crystal; symmetry; functional; remark; highest optical phonon frequency at Γ [cm^-1]; observed
SrFe(SeO4)2; #2; r2SCAN+U; without LO-TO splitting; 893; -
C10H12Br2CuN4O2; P-1; r2SCAN+rVV10; without LO-TO splitting; 3217; -
lanthanum iridium oxide (La3Ir3O11); #201; r2SCAN; without LO-TO splitting; 642; -
Cu2ZnGeSe2S2; Fmm2; r2SCAN; without LO-TO splitting; 337; -
titanium rhodium arsenide (TiRhAs); #216; r2SCAN; without LO-TO splitting; 254; -
potassium copper oxide (K3Cu2O4); #63; r2SCAN; without LO-TO splitting; 644; -
wurtzstannite Cu2CdGeS4; -; r2SCAN; without LO-TO splitting; 388; highest zone-centre phonon = 388 cm⁻¹ (powder, 295 K, micro-Raman)
GaVF6; R-3; r2SCAN+U; without LO-TO splitting; 651; -
NaPTeO5; #2; r2SCAN; without LO-TO splitting; 1174; -
Ba5Si2N6; #19; r2SCAN; without LO-TO splitting; 790; -
BaAuGa; P213; r2SCAN; without LO-TO splitting; 199; -
NaMg4V3O12; I-42d; r2SCAN; without LO-TO splitting; 917; -
NaCl-type CaTe; -; r2SCAN+rVV10; without LO-TO splitting; 164; -
hafnium platinum aluminum antimonide (Hf2Pt2AlSb); #122; r2SCAN; without LO-TO splitting; 304; -
VF3·2H2O; #14; r2SCAN+U+rVV10; without LO-TO splitting; 3488; -
ordered SnSe0.25S0.75; #6; r2SCAN+rVV10; without LO-TO splitting; 280; -
beta-Tm2Si2O7; -; r2SCAN; without LO-TO splitting; 1100; -
Sc4AsTe3; #65; r2SCAN; without LO-TO splitting; 248; -
chromium niobium fluoride (CrNbF6); #139; r2SCAN+U; "has imaginary modes; without LO-TO splitting"; 654; -
tetragonal scheelite BiVO4; -; r2SCAN; without LO-TO splitting; 825; BiVO4 (monoclinic scheelite (clinobisvanite), C2/c): highest zone-centre phonon = 826 cm⁻¹ (powder, Raman spectroscopy)
Mn23C6; Fm-3m; r2SCAN; without LO-TO splitting; 540; -
yttrium scandium indium sulfide (Y2ScInS6); #146; r2SCAN; without LO-TO splitting; 332; -
NaCoH2BP2O9; #14; r2SCAN+U; without LO-TO splitting; 3592; -
K2NiF4-type Cs2CdCl4; I4/mmm; r2SCAN+rVV10; without LO-TO splitting; 249; -
BaMn2F6; P-31m; r2SCAN+U; without LO-TO splitting; 412; -
GePS; #52; r2SCAN+rVV10; without LO-TO splitting; 434; -
tantalum vanadium oxide (TaVO4); #109; PBEsol+U; without LO-TO splitting; 836; -
Sr2CuTe2F2; P-4m2; r2SCAN; without LO-TO splitting; 284; -
cobalt manganese sulfide (Co4MnS8); #12; r2SCAN; without LO-TO splitting; 369; -
Mn(AsF6)2; #122; r2SCAN+U; without LO-TO splitting; 765; -
Ba3Te2O9; #167; r2SCAN; without LO-TO splitting; 736; -
CrB2O4; #15; r2SCAN+U; without LO-TO splitting; 1141; -